{"compound": "monoclinic NaK4Cl5", "space_group": "C2/m", "method": "vdW-DF-cx", "orientationally averaged effective hole mass (harmonic average) [mₑ]": 1.775}
{"compound": "orthorhombic GeTeO4", "space_group": "Cmmm", "method": "LDA (VWN)", "orientationally averaged effective hole mass (harmonic average) [mₑ]": 0.564}
{"compound": "tetragonal AlNO4", "space_group": "I-4", "method": "GGA-PBE", "remark": "without LO-TO splitting", "ω_max(Γ) [1/cm]": 917}
{"compound": "tetragonal Mo2W5", "space_group": "I4/mmm", "system": "(001)-plane biaxial strain: +1.2%", "method": "GGA-PBE", "lattice strain Δd/d_0 of the (001) planes [%]": -0.841}
{"compound": "W3S5Se", "system": "sheet, +1.5% uniaxial strain along a shortest lattice vector", "method": "GFN1-xTB (tight binding)", "electron effective mass m* [mₑ]": 0.39}
{"compound": "tetragonal Ni3Pt3RuMn", "space_group": "P4mm", "system": "+3% biaxial strain parallel to (001), zero out-of-plane strain", "method": "SevenNet-0 (machine-learned potential)", "remark": "doubtful: it relaxed to a cell whose proportions differ from the given one's by over 8%", "E_strained − E_unstrained [meV/atom]": 27.61, "average in-plane normal stress (+ tensile, − compressive) [GPa]": 10.78}
{"compound": "LaCeTe6", "system": "2D form", "method": "GGA-PBEsol", "workfunction [eV]": 4.75}
{"compound": "Pb3Zr2TiO9", "space_group": "Pm", "system": "+1% biaxial strain in the (001) plane", "method": "GGA-PBEsol", "volume per atom [Å³/atom]": 14.0}
{"compound": "monoclinic Ti5ZrN6", "space_group": "C2/m", "system": "uniaxial strain ∥ [010]: +2.4%", "method": "PET-OMAD-S (machine-learned potential)", "volume per atom [Å³/atom]": 9.8}
{"compound": "orthorhombic SnHfO4", "space_group": "Cmmm", "system": "uniaxial strain ∥ [001]: -1.2%", "method": "PET-MAD-S 1.6+D3(BJ) (machine-learned potential)", "volume per atom [Å³/atom]": 12.2}
{"compound": "cubic RbCl", "space_group": "Pm-3m", "system": "uniaxial strain ∥ [110]: +3.6%", "method": "RPBE", "volume per atom [Å³/atom]": 35.4, "expt.": "unstrained RbCl (Fm-3m): volume 35.60 Å³/atom (diffraction)"}
{"compound": "trigonal SnCu2F6", "space_group": "P-31m", "method": "GGA-PBE", "heat of formation [eV per atom]": -1.75}